Computed values

When the NaHgP (11-23) surface (P6$_{3}$/mmc) is calculated with r²SCAN, the surface formation energy is 0.42 J/m2.
We ran r²SCAN on the NaBaMnRuO$_{6}$ (210) surface (F-43m) and found that its surface formation energy is 0.94 J/m2.
When Ba$_{3}$Nb$_{2}$Mo$_{2}$O$_{12}$ (R-3m) is calculated with GGA-PBEsol, the mean atomic volume is 13.4 Å³/atom.
When La$_{2}$FeRhTe$_{6}$ (P-3m1) is calculated with r2SCAN+rVV10 (remark: the magnetic order is undecided), the magnetization M is 0.00 μB per atom.
When Fe$_{2}$PdSn (P2$_{1}$/m) is calculated with r²SCAN, the mean atomic volume is 15.8 Å³/atom.
When Mn2SiO5 (I41/a) is calculated with r2SCAN+U, the site magnetic moment (max.) is 3.32 Bohr magnetons, the net magnetization is 0.00 T and the magnetic energy difference ΔE = E$_{other}$ − E$_{FM}$ (lowest-energy other order) is -24.4 meV per magnetic atom.
We ran r2SCAN+U on Mn$_{3}$GaO$_{6}$ (Ia-3) and found that its mean atomic volume is 10.4 Å³/atom.
When LiFe$_{3}$PdAl$_{5}$ (R3m) is calculated with GGA-PBEsol, the bulk elastic modulus is 148 GPa.
We ran r²SCAN on ordered Co$_{2}$Ge$_{0.5}$Si$_{0.5}$ (Pbam) and found that its mean atomic volume is 11.0 Å³/atom.
We ran GGA-PBEsol on TiCo3 (I4/mmm) (compare: mixture) and found that its V$_{0}$ (PBEsol) is 11.31 Å³/atom, its PBEsol formation energy is -0.212 eV per atom and its highest PBEsol on-site magnetic moment is 1.19 Bohr magnetons. Experiment gives TiCo3 (Pm-3m) a volume of 11.38 Å³/atom (diffraction).
When SrMnWO$_{6}$ (P-1) is calculated with r2SCAN+U, the magnetization M is 0.00 μB per atom.
When CaMg2Ga2N4 (Cm) is calculated with r²SCAN, the shear modulus G is 70 GPa and the E-modulus is 177 GPa.
We ran r²SCAN on K$_{2}$Zn$_{3}$Po$_{4}$ (P-4m2) (spin polarisation off) and found that its theoretical E$_{g}$^dir is 0.25 eV.
We ran r2SCAN+rVV10 on FeScSe$_{3}$ (Cmme) and found that its heat of formation is -1.07 eV per atom.
When AcNbO4 (I41/a) is calculated with HSE06, the theoretical bandgap energy is 6.05 eV.
We ran r²SCAN on Lu$_{2}$ZnO$_{4}$ (Fd-3m) and found that its mass per unit volume is 8.48 g/cm³, its ΔE vs. competing phases is 140 meV per atom and its cohesion energy is 6.16 eV per atom.
When ZnGeF4 (Pnma) is calculated with r²SCAN, the heat of formation is -2.35 eV per atom.
When Ti$_{3}$B (I4/mmm) is calculated with r²SCAN, the magnetization M is 0.10 μB per atom.
We ran AFQMC on the volume (with the RPA's size correction) on ThAg$_{2}$P$_{2}$ (P-3m1) and found that its V$_{0}$ (AFQMC) is 20.95 Å³/atom, its relative AFQMC correction to the equilibrium volume is -0.6 % and its AFQMC bulk modulus is 89 GPa.
We ran r²SCAN on Hf$_{4}$CrC$_{5}$ (I4/m) and found that its heat of formation is -0.75 eV per atom.
When MgHg3O4 (C2) is calculated with r2SCAN+rVV10, the magnetization M is 0.00 μB per atom.
When ScCr$_{6}$IrTe$_{12}$ (P-31m) is calculated with r²SCAN, the shear modulus G is 26 GPa and the E-modulus is 66 GPa.
We ran r²SCAN on AlB8 (P-1) (no spin) and found that its heat of formation is 0.01 eV per atom.
When TiSi2N4 (P63/mmc) is calculated with r²SCAN, the mass per unit volume is 3.63 g/cm³, the ΔE vs. competing phases is 175 meV per atom and the cohesion energy is 5.99 eV per atom.
When L12 ZrPt$_{3}$ (Pm-3m) is calculated with r²SCAN, the heat of formation is -1.10 eV per atom. As measured, ZrPt3 (P63/mmc) has a formation enthalpy of -552 kJ/mol (298 K).
We ran r²SCAN on PtAu$_{2}$O$_{5}$ (P2$_{1}$/m) and found that its heat of formation is -0.24 eV per atom.
When YV$_{6}$S$_{8}$ (P1) is calculated with r²SCAN, the heat of formation is -1.33 eV per atom.
When Mg$_{3}$W$_{5}$Ag$_{2}$ (Imma) is calculated with r²SCAN, the heat of formation is -0.02 eV per atom.
We ran r2SCAN+rVV10 on a (101)-oriented surface of NiS$_{2}$ (nickel disulfide) (Pnnm) and found that its ionization energy is 5.13 eV.
When TiNb4Se8 (P63/mmc) is calculated with r2SCAN+rVV10 (remark: the magnetic order is undecided), the magnetization M is 0.00 μB per atom.
When SrCa$_{2}$In$_{2}$N$_{4}$ (I4$_{1}$/acd) (spin polarisation off) is calculated with r²SCAN, the heat of formation is -0.63 eV per atom.
When CaZnUO5 (C2/c) is calculated with r²SCAN, the mean atomic volume is 14.6 Å³/atom.